Simulation summary

According to PET-OMAD-S (machine-learned potential), cotunnite HfO2 (Pnma) (at 4.5 GPa) has an atomic volume of 9.5 Å³ per atom. In experiments on HfO2 (P21/c) at ambient pressure, the volume is 11.53 Å³/atom (diffraction). According to DFT (r2SCAN), Zn3Mn (#221) (remark: not the ground state; doubtful) has an atomic volume of 13.9 Å³ per atom. In the lab, Zn3Mn (Pm-3m) shows a volume of 14.38 Å³/atom (diffraction). According to Stillinger-Weber (force field), ordered Cd0.2Hg0.8Te (#119) ((100) in-plane biaxial strain of -0.75%) has an atomic volume of 33.5 Å³ per atom. According to PET-MAD-S 1.6 (machine-learned potential), SrAl2Ga2 (#164) has an atomic volume of 24.0 Å³ per atom. At the DFT-PBE level, TiVCSn (#156) shows an atomic volume of 17.3 Å³ per atom. At the DFT-PBE level, MnFe4Co2Ni3 (#99) shows an atomic volume of 11.1 Å³ per atom. According to PET-OMAD-S+D3(BJ) (machine-learned potential), Sc8AlInN10 (#166) (at 6 GPa) has an atomic volume of 10.4 Å³ per atom. At the DFT-PBEsol level, Y2Sc5GaN8 (#123) ((001) in-plane biaxial strain of -1%) shows an atomic volume of 11.7 Å³ per atom. According to DFT-PBEsol, IrIn6Si2O8 (#225) has an atomic volume of 14.7 Å³ per atom. At the r2SCAN+rVV10 level, NaAuC2N2 (#148) (at 10 GPa) shows an atomic volume of 13.4 Å³ per atom. According to MACE-MPA-0 (machine-learned potential), SrGaSn (P63/mmc) has an atomic volume of 28.4 Å³ per atom. When it is measured, the volume is 27.91 Å³/atom (diffraction). According to DFT-PBEsol, Hf2Ti5IrSi8 (#6) has an atomic volume of 14.9 Å³ per atom. At the MACE-MPA-0 (machine-learned potential) level, ordered Mg0.2Zn0.8S (#160) ((0001) in-plane biaxial strain of +0.5%) shows an atomic volume of 21.0 Å³ per atom. According to SevenNet-0 (machine-learned potential), W2MoGeSi5 (#8) has an atomic volume of 14.0 Å³ per atom. According to DFT (LDA), TiCu (#187) has an atomic volume of 13.1 Å³ per atom. Measurements on TiCu (P4/mmm) find a volume of 14.08 Å³/atom (diffraction). According to PET-MAD-S 1.6 (machine-learned potential), Cs2MgH2F2 (#139) (under uniaxial strain of -3% in the [001] direction) has an atomic volume of 18.4 Å³ per atom. According to r2SCAN+rVV10, GaBNSb (#156) has an atomic volume of 16.3 Å³ per atom. At the r2SCAN+D3(BJ) level, Nb2WMoS8 (Pmm2) (-1% biaxial strain in the (010) plane) shows an atomic volume of 18.4 Å³ per atom. At the SevenNet-0 (machine-learned potential) level, TiMoNb2Co8 (#156) shows an atomic volume of 12.5 Å³ per atom. According to DFT-PBE, GeSi3O8 (P321) (P321 order with 12% unlike pairs) has an atomic volume of 16.8 Å³ per atom. According to DFT-PBEsol, Sr3ZrTi2O9 (#164) has an atomic volume of 12.5 Å³ per atom. According to DFT-PBE, In3Al2GaO9 (P-3m1) has an atomic volume of 10.8 Å³ per atom. At the PBE+D3(BJ) level, W3ReSe8 (P-6m2) shows an atomic volume of 19.7 Å³ per atom. According to rVV10, Ga2AlBN4 (#25) has an atomic volume of 12.9 Å³ per atom. At the PET-MAD-S 1.6 (machine-learned potential) level, In (Pm-3m) shows an atomic volume of 27.7 Å³ per atom. Experiment gives In (I4/mmm) a volume of 26.02 Å³/atom (diffraction). According to DFT (r2SCAN), In2Sb2Se3Te3 (Imm2) (-2% uniaxial strain along [001]) has an atomic volume of 28.3 Å³ per atom. According to MACE-MPA-0 (machine-learned potential), T′-La-438 ((100) in-plane biaxial strain of +2%) has an atomic volume of 14.8 Å³ per atom. Measurements on unstrained La4Ni3O8 (I4/mmm) find a volume of 13.72 Å³/atom (diffraction). At the DFT (r2SCAN) level, TaVCo6 (#187) shows an atomic volume of 11.1 Å³ per atom. At the DFT-PBEsol level, InGa2P3 (#156) (at 1.5 GPa) shows an atomic volume of 21.4 Å³ per atom. According to PET-MAD-S 1.6 (machine-learned potential), AlRuN2 (#166) has an atomic volume of 9.0 Å³ per atom. At the DFT-PBEsol level, LuRuB (#189) shows an atomic volume of 13.7 Å³ per atom. According to DFT (r2SCAN), NbCrN (P4/nmm) (-1% biaxial strain in the (001) plane) has an atomic volume of 10.9 Å³ per atom. When unstrained NbCrN (P4/nmm) is measured, the volume is 11.36 Å³/atom (diffraction).